ordered Cs₀.₅Rb₀.₅GeCl₃ (Pm, monoclinic) by PBE (remark: doubtful) => hole eff. mass (directional harmonic avg.) 2.171 m0
Fe-Co-Pd-Ni compound Fe₂CoPdNi₄ (Pmmm, orthorhombic), neutral Ni antisite on the Fe site, 32-atom cell, from the pure elements by PET-OMat-S (machine-learned potential) => formation enthalpy 0.4 eV
W-Al compound WAl₁₂ (Im-3, cubic), (0 0 1) facet, 7.6 Å film by PBE => nearest-neighbor distance averaged over all atoms 2.689 Å, film thickness (nucleus to nucleus) 6.334 Å, shortest nearest-neighbor distance 2.655 Å
Nb₂CSn MAX phase (P6₃/mmc, hexagonal), Sb incorporated on the Sn sublattice, 12.5% Sb by r2SCAN => unit-cell edge length a 3.283 Å, c-axis lattice parameter 13.65 Å, average of the 12 shortest interatomic distances from the doping site 3.118 Å, volume change per atom 0.190 %
Sr-Mg compound SrMg (Cmmm, orthorhombic) by PBE+D3(BJ) (remark: doubtful: it includes the strain energy of another functional's geometry) => alloy formation energy referenced to the P63/mmc phases of strontium and magnesium -53.65 meV atom⁻¹
ordered MgS₀.₅Se₀.₅ (P4/mmm, tetragonal), (1 1 0) facet, 5.3 Å film by r2SCAN => VBM depth below vacuum 5.9 eV
3R-CuInO₂, (11-20) facet, 10.1 Å film by HSE06+D3(BJ) => calculated lowest direct bandgap 1.377 eV
AuCu3-type YSn3 (Pm-3m), (111) surface, 8.1 Å film by PBEsol => density of electronic states g(E) within roughly 0.2 eV on either side of the Fermi level 0.497 states/eV per atom
Al₂CS (P3m1, trigonal), (11-20) facet, 6.9 Å film by HSE06@PBE => calculated lowest direct bandgap 2.490 eV
SnSiGe2 (P3m1), neutral Ge-on-Sn antisite (next to 4 Ge), 32-atom cell by PBE => average outward breathing displacement of the defect's nearest neighbours -0.118 Å, max. displacement of host atoms 0.136 Å
ordered In₀.₂₅Al₀.₇₅As₀.₂₅P₀.₇₅ (Cm, monoclinic) by GFN1-xTB (tight binding) => frequency of the highest optical mode at Γ in the computed cell 414.3 cm^-1
Hf3Zr3C2N4 (Pm) by r2SCAN => mass density 10.16 g/cm^3, nearest-neighbor distance averaged over all atoms 2.273 Å, unit-cell edge length a 5.632 Å, length of lattice vector b 3.248 Å, c-axis lattice parameter 7.948 Å, conventional unit cell angle β 90.03 deg
Ta-Pb compound Ta₃Pb (Pm-3n, cubic) by PBEsol => unit-cell edge length a 5.309 Å
CuPt-type In₀.₅Al₀.₅P, (11-20) facet, 4.0 Å film by HSE03 => calculated lowest direct bandgap 2.722 eV [experiment: In0.5Al0.5P (alloy, F-43m): smallest direct gap = 2.61 eV (film, 6e+17 carriers per cm³, p-type cladding layer in laser structure, photoreflectance)]
ordered HfSe₀.₅S₁.₅ (Cm, monoclinic) by LDA (remark: doubtful: it includes the strain energy of another functional's geometry) => E_f -1.6 eV per atom
ZrSnS₂Se₂ (Pm, monoclinic), nanosheet, 1 layer by PBE+D3(BJ) (remark: doubtful) => work function 6.0 eV
ordered Cu₂Sb₀.₅As₀.₅ (P4mm, tetragonal), Ge incorporated on the As sublattice, 1 in 4 by PET-OMAD-S (machine-learned potential) => substitutional energy 0.0 eV
karrooite (MgTi₂O₅) by LDA => unit-cell edge length a 3.700 Å, length of lattice vector b 9.622 Å, c-axis lattice parameter 9.884 Å, mass density 3.776 g/cm^3, nearest-neighbor distance averaged over all atoms 1.873 Å, average distance d_avg from Ti to the 6 nearest atoms 1.955 Å [experiment: a = 3.739, b = 9.719, c = 10.016 Å (powder XRD, on the paper's own axes), density = 3.66 g/cm³ (theoretical full density)]
CoNi₄Si₁₀ (cobalt nickel silicide) (Immm, orthorhombic), neutral Si vacancy (next to 1 Co and 3 Ni), 30-atom cell by r2SCAN => density of electronic states g(E) within roughly 0.4 eV on either side of the Fermi level 0.217 states/eV per atom
ordered W₀.₅Mo₀.₅Si₂ (C2/m, monoclinic) by PBEsol => unit-cell edge length a 8.450 Å, length of lattice vector b 3.198 Å, c-axis lattice parameter 6.396 Å
LiBC5 (Amm2) by RPBE => calculated energy band gap 0.0 eV
CdCr₂Se₄ spinel, neutral Cd antisite on the Cr site, 28-atom cell, from the pure elements by LDA (remark: doubtful: it includes the strain energy of another functional's geometry) => formation enthalpy 0.8 eV
InGaN2 (P4/mmm) by LDA (remark: doubtful) => density of electronic states g(E) within roughly 0.4 eV on either side of the Fermi level 0.099 states/eV per atom
NiAgIn4 (I422) by MACE-MPA-0 (machine-learned potential) (remark: without LO-TO splitting) => maximum zone-center phonon frequency (no LO-TO splitting) 166 cm^-1
HfZrS4 (C2/m), sheet, 1 layer by PBE0@PBE => electron affinity χ 4.5 eV
TaAsP (C2/m, monoclinic), (1 1 0) facet, 12.3 Å film by PBEsol => work function 5.1 eV
CuAl2 (P-3m1), Ag substituting for Cu, 1 in 9 by PBE+D3(BJ) (remark: doubtful) => density of electronic states g(E) within roughly 0.4 eV on either side of the Fermi level 0.253 states/eV per atom
In₆As₅Sb (P3m1, trigonal) by PBEsol => shear modulus (VRH average) 23.79 GPa, VRH Young's modulus 62.01 GPa, second-order elastic constant C11 85.57 GPa, second-order elastic constant C12 40.19 GPa, second-order elastic constant C13 29.46 GPa
BaCdPF (P4/nmm), (100) surface, 6.4 Å film by PBEsol => specific surface energy 0.7 J/m²
PtTe (platinum telluride) (R-3m, rhombohedral) by PBE+SOC => calculated energy band gap 0.0 eV [experiment: band gap = 0 eV (a metal, no gap)]
ZrMoS₃Te (P3m1, trigonal), I incorporated on the S sublattice (site 3 of 6), 16.7% I by PBE+D3(BJ) (remark: doubtful) => density of electronic states g(E) within roughly 0.4 eV on either side of the Fermi level 0.402 states/eV per atom
HfSTe (P3m1, trigonal), nanosheet, 1 layer by LDA => density of electronic states g(E) within roughly 0.2 eV on either side of the Fermi level 0.231 states/eV per atom